Task: estimate the r²SCAN+rVV10 result for the (10-11) surface of SrSnAs2 [R-3m].
Answer: surface energy 0.6 J/m²

Task: estimate the r2SCAN meta-GGA result for Zr4Te8F [P3m1].
Answer: density 5.85 g/cm³, cohesive energy 4.36 eV/atom and states at Fermi level 0.333 per eV per atom

Task: estimate the HSE06 hybrid DFT result for perovskite LaScO3.
Answer: calculated band gap 5.9 eV
Experiment gives it a band gap of 6.0 eV (onset of optical conductivity).

Q: What does r2SCAN meta-GGA give for the (10-10) surface of Ti2AsTe [P-6m2]?
A: The surface energy is 0.9 J/m².

Q: What does RPBE give for the (130) surface of ScHf6TaGe16 [C2]?
A: The adsorption energy of O by RPBE is -1.33 eV, the adsorption energy of CO by RPBE is -1.51 eV and the adsorption energy of O less that of CO by RPBE is 0.18 eV.

Q: What does r²SCANh give for Cu2GaBS4 [I-4]?
A: The net moment is 0.0 μB per atom.

Q: What does r²SCAN+rVV10 give for Sc2Sn3Br12 [Ia-3d]?
A: The density is 4.68 g/cm³, the energy above competing phases is 29 meV/atom and the cohesive energy is 3.48 eV/atom.

Task: estimate the r²SCANh result for Ag7Ga8MoTe4S12 [P1].
Answer: density 5.08 g/cm³ and energy above competing phases 121 meV/atom

Task: estimate the r2SCAN meta-GGA result for the (0001) surface of TiSi10P12 [P3m1].
Answer: surface energy 0.0 J/m²

Q: What does r2SCAN meta-GGA give for EuY7Si7O24(PO4) [P1] (remark: the magnetic order is undecided)?
A: The largest atomic moment is 6.67 μB, the magnetisation is 0.14 T and the lead of parallel spins over the best other order is 0.0 meV per magnetic atom.

Task: estimate the r²SCAN+rVV10 result for LiBiO3 [R-3].
Answer: density 7.19 g/cm³, energy above competing phases 52 meV/atom and cohesive energy 3.89 eV/atom

Q: What does r²SCAN+rVV10 give for BeSiP2 [Pna2_1]?
A: The bulk modulus is 101 GPa.

Q: What does r²SCAN+rVV10 give for the (160) surface of Mo2SiS6 [Aem2]?
A: The surface energy is 0.5 J/m².

Task: estimate the r²SCAN+rVV10 result for ScSbSe3 [C2/c].
Answer: volume 27 Å³ per atom

Q: What does r2SCAN meta-GGA give for Ni7In4Sn3 [P6/m]?
A: The bulk modulus is 122 GPa.

Task: estimate the GGA-PBEsol result for the (0001) surface of YSn4Te2 [P-3m1].
Answer: surface energy 0.0 J/m²

Q: What does r²SCAN+U give for PbMo2O8 [I-4]?
A: The bulk modulus is 78 GPa.

Q: What does GGA-PBEsol give for Li17Mg18Ni4 [I4/mmm]?
A: The bulk modulus is 28 GPa.

Q: What does r2SCAN meta-GGA give for ZnTiN2 [P-4m2]?
A: The volume is 12 Å³ per atom.

Q: What does r²SCAN+rVV10 give for LiNi4CoO6 [C2/m]?
A: The largest atomic moment is 1.58 μB, the magnetisation is 0.00 T and the lead of parallel spins over the best other order is -122 meV per magnetic atom.

Q: What does HSE06+D3 give for Y3MgNi2Bi4 [R3m]?
A: The volume is 24 Å³ per atom.

Q: What does r2SCAN meta-GGA give for LiMgHf2B6 [P-3m1]?
A: The mean surface energy of the equilibrium shape is 0.48 J/m², the share of the equilibrium shape on its main form of face is 88 %, the flatness of the equilibrium shape is 14.20 and the elongation of the equilibrium shape is 1.

Task: estimate the r2SCAN meta-GGA result for a neutral missing N atom in Li17Zr9N17 [P3m1] (N-rich).
Answer: defect formation energy 4.3 eV

Task: estimate the r2SCAN meta-GGA result for Ti3Fe2Hg2 [I4/mmm] (remark: the magnetic order is undecided).
Answer: net moment 0.0 μB per atom